DFT results

formula  symmetry  case  method  remark  result  experimental value
Tl₂CeP₂S₇  P2₁/c, #14  -  MS2  in its own antiferromagnetic order  net spin moment 0.00 μB per atom  -
marcasite-type ruthenium diarsenide  -  at the r2SCAN geometry  r²SCAN's gap plus its shift to 300 K, by r²SCAN's harmonic phonons, and in part a learned potential's expansion of a structure that it relaxed and DFT didn't  -  computed bandgap energy 0.45 eV  optical gap = 0.8 eV (300 K, direct, approximate)
praseodymium aluminate  R-3c, #167  -  HSE06+D3  4f levels left out  computed E_g (direct) 5.55 eV  -
alpha-sodium tetraborate  P-1, #2  -  DFT (LDA)  -  mean atomic volume 10.8 Å³ per atom  volume = 11.34 Å³/atom (298 K, diffraction)
sylvanite (AgAuTe₄)  -  -  revPBE  -  E_f -0.08 eV/atom  -
spinel sodium tungstate  -  structure relaxed with r2SCAN+D4  DFT-r2SCAN  -  ion-clamped dielectric constant 2.75  -
BiNbO4  Pnna  -  DFT-r2SCAN  of the electrons alone, at long wavelengths  refractive index 2.35; birefringence magnitude 0.0809  -
RuGa2  Fddd  -  DFT (LDA)  -  computed E_g (direct) 0.97 eV  -
Cs₂AgVS₄  Fddd, #70  -  HSE06+D3  -  computed bandgap energy 2.46 eV  -
sodium iridate  C2/m, #12  -  HSE06+D3  -  highest zone-centre mode frequency (LO/TO splitting included) 645 1/cm  -
antifluorite potassium oxide  -  -  r²SCAN+rVV10  -  computed E_g (direct) 2.77 eV  -
spinel zinc chromite  -  -  HSE06+D3  -  ion-clamped dielectric constant 4.36  -
rock-salt silver chloride  Fm-3m, #225  -  PET-OMATPES (a learned potential that was trained on r²SCAN), at its own relaxed structure and not DFT's  -  mean atomic volume 21.3 Å³ per atom  volume = 21.33 Å³/atom (diffraction)
La₅Ge₃  P6₃/mcm, #193  -  optB86b-vdW  -  spin moment per La atom 0.00 μB  -
RbPSe6  Pca21  -  rev-vdW-DF2  -  E_f -0.33 eV/atom  -
manganese germanium diphosphide chalcopyrite  -  -  r²SCAN+rVV10  in its own antiferromagnetic order  net spin moment 0.00 μB per atom  -
NaCl-type lithium hydride  -  -  optB86b-vdW  -  elastic stiffness constant C33 81.7 GPa; elastic stiffness constant C44 49.4 GPa; elastic stiffness constant C66 49.4 GPa  C44 = 45.9 GPa (single crystal, 298 K, 7Li isotope, adiabatic)
PbVO₂(SeO₃)F  Pbca, #61  -  optB88-vdW  -  mean atomic volume 14.6 Å³ per atom  volume = 14.46 Å³/atom (293 K, diffraction)
lithium iron phosphate  Pnma, #62  r2SCAN+U relaxed structure  r²SCAN+U with independent particles and HSE06's gap, at long wavelengths  -  refractive index 1.71; birefringence magnitude 0.0145  refractive index = 1.7 (triphylite, at 589 nm, middle principal value), size of the birefringence = 0.007 (triphylite, at 589 nm)
Ca2Ge  Pnma  -  optB86b-vdW  -  unit-cell edge length a 7.529 Å; b lattice parameter 4.817 Å; cell length c 8.962 Å  a = 7.734, b = 4.834, c = 9.069 Å (diffraction, on the paper's own axes)
BaTm₂ZnO₅  Pnma, #62  -  HSE06+D3  4f levels left out  computed bandgap energy 4.78 eV  -
NaCl-type ytterbium monosulfide  -  geometry optimized with HSE06  HSE06 with spin-orbit coupling  -  computed bandgap energy 0.48 eV  band gap = 1.0 eV (approximate value)
zinc-blende InP  F-43m  -  DFT-HSE06  without LO-TO splitting  highest-frequency Γ mode without LO–TO splitting 300 1/cm  highest zone-centre phonon = 306.9 cm⁻¹ (zinc blende (B3), confocal micro-Raman)
wurtzite-stannite Li₂CdGeS₄  -  -  RPBE  -  E_f -0.84 eV/atom  -